First-principles data

compound; symmetry; system; theory; result; measured
Ce₂SeH₄; R-3m; -; DFT (PBEsol); formation energy -0.89 eV per atom; -
Ti3Sb; Cmcm; -; r2SCAN meta-GGA; volume 17.6 Å³ per atom; Ti3Sb (Pm-3n): volume = 17.76 Å³/atom (diffraction)
Th3P4-type La₃Te₄; -; -; r2SCAN meta-GGA; density of states within about 0.4 eV of the Fermi level 0.786 states/eV per atom; -
La₂Co₂Si; R-3m; -; r2SCAN+rVV10; volume 22.8 Å³ per atom; -
C₇H₇ClO₄; P-1; at 2 GPa; OFR2; calculated band gap 2.47 eV; -
GaB₄As₃PSb; P1; -; BLYP; calculated smallest direct gap 1.987 eV; -
ordered In₀.₂₅Ga₀.₇₅Ni; R-3m; -; r2SCAN meta-GGA; density of states within about 0.2 eV of the Fermi level 0.430 states/eV per atom; -
CoNi4Ru2Al4; P3m1; +1.5% shear strain between [11-20] and [1-100]; r2SCAN meta-GGA; net magnetic moment 0.32 μB per atom; -
Cu2ZnSi2; C2/m; +2% biaxial strain in the (001) plane, other dimensions held; r2SCAN+D4; density of states within about 0.2 eV of the Fermi level 0.300 states/eV per atom; -
La₂CI₂; P-3m1; -; rev-vdW-DF2; "elastic constant C33 40.03 GPa; elastic constant C44 8.57 GPa; Poisson's ratio (Hill average) 0.281"; -
ScTaCo; P4/nbm; -; MACE-MPA-0 (machine-learned potential); lowest optical phonon at the zone centre (negative if imaginary) 54.71 cm⁻¹; -
Pb2SiGe2; Cm; +2% uniaxial strain along [100], other dimensions held; r2SCAN meta-GGA; "mean distance to the nearest neighbour 2.560 Å; shortest distance from Ge to its first shell of neighbours 2.425 Å; longest distance from Ge to its first shell of neighbours 2.826 Å"; -
In₂Ga₂AlSb₅; C222₁; -0.5% biaxial strain in the (001) plane; r2SCAN meta-GGA; "lattice constant a 6.279 Å; lattice constant b 31.44 Å; lattice constant c 6.336 Å; density 5.335 g/cm³; mean distance to the nearest neighbour 2.699 Å; shortest distance from Al to its first shell of neighbours 2.664 Å"; -
Nb₄SiC₃ MAX phase; -; -; r2SCAN meta-GGA; formation energy -0.66 eV per atom; -
MnNi₇; Fm-3m; at 16 GPa; OFR2; net magnetic moment 0.97 μB per atom; -
Hf₃NbSe₈; P-6m2; -; rev-vdW-DF2; formation energy -1.09 eV per atom; -